formula & space group & case & theory & result & experiment \\
\hline
ordered Mg0.5Zn0.5S0.5Se0.5 & P3m1, No. 156 & -0.5% biaxial strain in the (0001) plane & DFT-PBEsol & C33 113.6 GPa; C44 16.49 GPa; elastic strain energy 0.526 meV atom⁻¹; average of the two in-plane principal stresses (tension taken as positive) -0.548 GPa; isotropic Poisson ratio (VRH) 0.346; longitudinal wave velocity of the polycrystalline aggregate 4.894 km s⁻¹ & - \\
TlYS2 & R-3m, No. 166 & - & DFT-PBEsol & C33 90.38 GPa; C44 31.14 GPa; isotropic Poisson ratio (VRH) 0.260; longitudinal wave velocity of the polycrystalline aggregate 3.913 km s⁻¹; speed of sound (shear waves, polycrystal) 2.228 km s⁻¹; Debye temperature from elastic wave velocities 252.0 K & - \\
GaBP2 & P-4m2, No. 115 & - & DFT-PBEsol & C33 223.3 GPa; C44 91.25 GPa; isotropic Poisson ratio (VRH) 0.220; empirical-model Hv 12.24 GPa; longitudinal wave velocity of the polycrystalline aggregate 7.685 km s⁻¹; speed of sound (shear waves, polycrystal) 4.604 km s⁻¹ & - \\
BaMg2Sb2 & P-3m1, No. 164 & - & DFT-PBEsol & C33 68.16 GPa; C44 29.03 GPa; isotropic Poisson ratio (VRH) 0.232; longitudinal wave velocity of the polycrystalline aggregate 4.052 km s⁻¹; speed of sound (shear waves, polycrystal) 2.393 km s⁻¹; Debye temperature from elastic wave velocities 249.5 K & - \\
LaOs2Si2 & I4/mmm, No. 139 & - & DFT-PBEsol & C33 209.6 GPa; C44 86.66 GPa; isotropic Poisson ratio (VRH) 0.268; longitudinal wave velocity of the polycrystalline aggregate 4.915 km s⁻¹; speed of sound (shear waves, polycrystal) 2.769 km s⁻¹; Debye temperature from elastic wave velocities 353.2 K & - \\
HfTi2N3 & I4/mmm, No. 139 & - & DFT-r2SCAN & C33 540.3 GPa; C44 149.7 GPa; Drude plasma energy ħω_p averaged over directions 6.662 eV; bare in-plane plasma frequency ωp,ab 7.785 eV; c-axis unscreened plasma energy 3.458 eV; orientation-averaged ρλ product 8.049 10⁻¹⁶ Ω m² & - \\
matlockite-type SrFBr & P4/nmm & - & DFT-PBEsol & C33 51.44 GPa; C44 28.02 GPa; isotropic Poisson ratio (VRH) 0.280; longitudinal wave velocity of the polycrystalline aggregate 3.989 km s⁻¹; speed of sound (shear waves, polycrystal) 2.204 km s⁻¹; Debye temperature from elastic wave velocities 263.9 K & C33 53.3 GPa \\
rutile SnO2 & P42/mnm & - & DFT-PBEsol & C33 401.6 GPa; C44 88.79 GPa; isotropic Poisson ratio (VRH) 0.302 & C33 449.6 GPa (cassiterite (rutile structure), 298 K), C44 103.7 GPa (single crystal), Poisson's ratio 0.29 (single crystal, Voigt-Reuss-Hill average of ultrasonic elastic constants) \\
ZrTaNb2N4 & P4mm & - & DFT-PBEsol & C33 531.4 GPa; C44 85.72 GPa; isotropic Poisson ratio (VRH) 0.316; longitudinal wave velocity of the polycrystalline aggregate 7.087 km s⁻¹; speed of sound (shear waves, polycrystal) 3.678 km s⁻¹; Debye temperature from elastic wave velocities 554.5 K & - \\
α-CuGaO2 & - & at 5 GPa & DFT-PBEsol & C33 547.7 GPa; C44 26.45 GPa; isotropic Poisson ratio (VRH) 0.352; longitudinal wave velocity of the polycrystalline aggregate 6.475 km s⁻¹; speed of sound (shear waves, polycrystal) 3.092 km s⁻¹; Debye temperature from elastic wave velocities 471.0 K & - \\
2H-ScCuO2 & P63/mmc & - & DFT-PBEsol & C33 390.3 GPa; C44 18.80 GPa; isotropic Poisson ratio (VRH) 0.359; longitudinal wave velocity of the polycrystalline aggregate 6.743 km s⁻¹; speed of sound (shear waves, polycrystal) 3.161 km s⁻¹; Debye temperature from elastic wave velocities 455.2 K & - \\
2H-ZnS & - & -0.5% uniaxial strain along [0001] & DFT-PBEsol & C33 151.8 GPa; C44 28.37 GPa; elastic strain energy 0.293 meV atom⁻¹; uniaxial stress (tension positive) -0.660 GPa; isotropic Poisson ratio (VRH) 0.317; longitudinal wave velocity of the polycrystalline aggregate 5.454 km s⁻¹ & unstrained ZnS (P63mc): C33 140 GPa (single crystal, ultrasonic), C44 28.6 GPa, Poisson's ratio 0.31 (single crystal); unstrained ZnS (β, F-43m): longitudinal speed of sound 5.51 km/s \\